- Eu2O7Si2 (C2/m, monoclinic): the Hubbard-I limit (on PBEsol, with multiplets scaled to measurement) f ion's valence in the Hubbard-I limit 3, energy to bring an electron from the filled bands into the f shell, in the Hubbard-I limit 3.4 eV
- AuBaCsGe4 (P21/m, monoclinic): r2SCAN+rVV10 energy of formation -0.4 eV/atom
- Li5Mo3O10V2 (P-1, triclinic): r2SCAN+U+rVV10 energy of formation -2.2 eV/atom
- CsO3RbV (Amm2, orthorhombic): r2SCAN+U volume 18 Å³/atom
- CeAuSb (P63/mmc): DFT-r2SCAN volume 26 Å³/atom; vs measured: volume = 25.56 Å³/atom (295 K, diffraction)
- Mn3NTi5 (P4/mmm, tetragonal): DFT-r2SCAN density 5.86 g/cm³, cohesive energy 4.76 eV/atom, states at Fermi level 0.722 per eV per atom
- F6MnSi (P-31c, trigonal): r2SCAN+U computed band gap 5.8 eV
- Al4IrNiRh2 (P4/mmm, tetragonal): DFT-r2SCAN density 9.04 g/cm³, cohesive energy 5.61 eV/atom, states at Fermi level 0.299 per eV per atom
- B2FeRh5Ti2 (P4/mbm, tetragonal), compare: mixture: DFT-PBEsol volume in PBEsol 12.29 Å³ per atom, formation energy in PBEsol -0.589 eV per atom, largest moment on an atom in PBEsol 3.05 μB
- As2BiMg4Rb (P4/mmm, tetragonal): DFT-HSE06 computed least direct gap 1.28 eV
- K4(CO3)(O2) (P-1): DFT-PBEsol volume 18 Å³/atom
- CoMg2Ni3 (R-3m, rhombohedral): DFT-r2SCAN volume 13 Å³/atom